Simulation summary

DFT (PBE) predicts that substitutional Ge on the Tl site in cubic LiCa2Tl in Fm-3m, No. 225 (1 in every 8 substituted) (remark: doubtful: it includes the strain energy of another functional's geometry) has an energy of substitution of -0.39 eV. vdW-DF-cx gives a neutral P vacancy (next to 6 Nb) in TaNb2P3 in P-6m2 (24-atom cell, from the pure elements) (remark: doubtful: it includes the strain energy of another functional's geometry) a defect formation enthalpy ΔHf of 4.47 eV. HSE06@PBE predicts that a sheet of rhombohedral Bi2Te2Se in R3m, No. 160 (1L nanosheet) has a calculated E_gap of 1.59 eV. In experiments on Bi2Te2Se (R-3m), the band gap is 0.3 eV (n-type). RPBE predicts that tetragonal BeCdSn2P4 in I-4, No. 82 has a volume of 23.6 Å^3/atom. DFT (r2SCAN) gives substitutional Te on the As site in tetragonal MgCdSi2As4 in I-4, No. 82 (1 in every 20 substituted) a calculated widest band gap in the vicinity of the Fermi level of 1.506 eV and a calculated E_gap (HOMO-LUMO) of 0.000 eV. WC gives W2MoSi6 in Fmmm a calculated E_gap of 0.00 eV. rev-vdW-DF2 predicts that substitutional B on the Si site (site 5 of 6) in trigonal ordered Si0.5Ge0.5 in P3m1, No. 156 (16.7% B substitution) has a calculated E_gap (HOMO-LUMO) of 0.000 eV. DFT (r2SCAN) gives the (11-20) surface of InGa2As2Sb in P3m1 (6.4 Å film) a calculated E_gap of 0.55 eV. HSE06+D3(BJ) gives triclinic GaAlS3 in P-1, No. 2 a calculated widest band gap in the vicinity of the Fermi level of 2.517 eV and a calculated E_gap (HOMO-LUMO) of 2.517 eV. DFT (PBEsol) gives Cd substituting for Ir in ThIr in Cmcm (1 in 12) (remark: doubtful: the average over energy may be far from the value at the Fermi level itself, and can even change the other way) a density of states within about 0.4 eV of the Fermi energy of 0.614 states/eV per atom. DFT (PBEsol) predicts that orthorhombic HfRuTiN3 (010) in Imm2, No. 44 (film thickness 6.2 Å) has a surface energy γ of 1.33 J m⁻². DFT (PBE) gives CaF2-type nickel disilicide a volume of 13.4 Å^3/atom. Experiment gives it a volume of 13.17 Å³/atom (diffraction). DFT (PBE) predicts that tetragonal ordered Sc0.5Al0.5N in P-4m2, No. 115 has a highest Γ-point phonon frequency of the simulation cell of 650.3 cm-1. optB88-vdW predicts that monoclinic Ta2WS6 in Cm, No. 8 has a calculated E_gap of 0.00 eV. PET-OMat-S (machine-learned potential) gives the (0001) surface of MnCo2 in P-3m1 (17.6 Å film) a surface energy γ of 2.16 J m⁻². DFT (PBEsol) gives rhombohedral PbSnSeTe (11-20) in R3m, No. 160 (film thickness 6.6 Å) an electron affinity of 4.09 eV.